Computed values

| Compound | Space group | experimental value | Theory | Result |
|---|---|---|---|---|
| Ba4CeMn3O12 | R-3m | volume 13.88 Å³/atom (diffraction) | r2SCAN+U | volume 14.0 Å³/atom |
| rhombohedral Co8MnY3 | R-3m | - | DFT-r2SCAN | ratio of the second-greatest to the greatest of the three principal plasma energies 1; share of sunlight that a flat surface absorbs 37 %; transmittance of daylight through a film 10 nm thick 22 %; plasmonic quality −ε1/ε2 at 633 nm 0.27; reflectance at 633 nm 61 %; contrast of the reflectance between polarisations at 633 nm 5 points |